Computed values

Crystal; Space group; System; Method; Remark; Electron work function [eV]; expt.
Cu3Sn; Pmmn; (100) surface, 8.7 Å film; PBE; -; 4.46; -
hexagonal BiVC2; P6_3mc, hexagonal; two-dimensional crystal, 3 layers; PBE+D3(BJ); doubtful; 5.65; -
Cu; Fm-3m; (311) surface, 10.8 Å film; r²SCAN; -; 4.43; work function 4.42 eV ((311) face)
rhombohedral Zr2CO(10-10) surface; R-3m, rhombohedral; 3.8 Å film; LDA; -; 3.60; -
NiFe; R-3m; (11-20) surface, 5.0 Å film; PBE; -; 4.28; -
θ-TaN; P-6m2; (11-20) surface, 7.4 Å film; PBE; -; 4.42; TaN (phase not stated): work function 4.3 eV (film, approximate, gate metal)
Ru2Ir; -; (0001)-oriented film, about 13 Å thick ({111} on the underlying cubic axes), with Co for the outermost Ru; PW91; -; 4.86; -
tellurium; -; (0001)-oriented film, about 8 Å thick, with Se for the outermost Te; HSE06; doubtful: this k-mesh is coarse for a metal; 5.47; -
L10 MnGa(110) surface; -; 9.6 Å film; r²SCAN; -; 4.55; -
copper monoxide; -; (101)-oriented film, about 8 Å thick, with Se for the outermost O; PBEsol; -; 4.92; -
trigonal RhPd2(0001) surface; P-3m1, trigonal; 13.5 Å film; LDA; -; 5.45; -
tetragonal Co2ZrSi2(100) surface; I4/mmm, tetragonal; 3.7 Å film; PBE; -; 4.59; -
Bi2Te2Se; -; Bi_Te^× center in a sheet, under -1% of biaxial strain in its plane, 35-atom cell; PBEsol; doubtful; 5.25; -
half-Heusler LuPtBi; F-43m; (110) surface, 9.4 Å film; PBE; -; 3.68; -
IrCS4; P21/c; (010) surface, 5.7 Å film; WC; -; 4.60; -
MoAs; P63/mmc; (11-20) surface, 8.3 Å film; LDA; -; 4.98; -
tetragonal Ti4CN(100) surface; I-4m2, tetragonal; 4.2 Å film; PBEsol; -; 3.61; -
orthorhombic NbIrSi(010) surface; Pnma, orthorhombic; 7.6 Å film; PBEsol; -; 4.79; -
LaAu2; -; (110)-oriented film, about 8 Å thick; PBE; -; 3.40; -
indium monoarsenide; -; (110)-oriented film, about 11 Å thick, with N for the outermost As; PBE; -; 4.44; -
orthorhombic HfPtSi2(010) surface; Pmc2_1, orthorhombic; 13.6 Å film; PBE; -; 3.45; -
WMoSi4; -; (100)-oriented film, about 8 Å thick ({001} on the underlying tetragonal axes), with Al for the outermost Si; PBE; -; 3.30; -
MgZnO2; -; (110)-oriented film, about 8 Å thick ({100} on the underlying cubic axes), with Hg for the outermost Zn; WC; -; 3.48; -
orthorhombic SrHfTe6; Amm2, orthorhombic; two-dimensional crystal, 1 layer; LDA; doubtful; 4.71; -
CoNiGeSi3; -; (11-20)-oriented film, about 8 Å thick, with Pd for the outermost Co; r²SCAN; -; 4.74; -
NiSi; Pmmn; (110) surface, 8.8 Å film; PBEsol; -; 4.86; NiSi (Pnma): work function 4.82 eV
Sn2SSe; R-3m; (11-20) surface, 6.2 Å film; optB88-vdW; -; 4.19; -
monoclinic TiTaSiGe(010) surface; Cm, monoclinic; 7.1 Å film; PBEsol; -; 4.33; -
orthorhombic platinum disulphide(001) surface; Pnnm, orthorhombic; 5.5 Å film; PBEsol; -; 5.08; -
hexagonal CdIn3(0001) surface; P6_3/mmc, hexagonal; 8.1 Å film; PBEsol; -; 4.00; -
zinc-blende GaBi; F-43m; (110) surface, 17.9 Å film; PBE; -; 4.04; -
monoclinic Hf3Zr3SiC2N3(010) surface; Cm, monoclinic; 5.0 Å film; r²SCAN; -; 3.20; -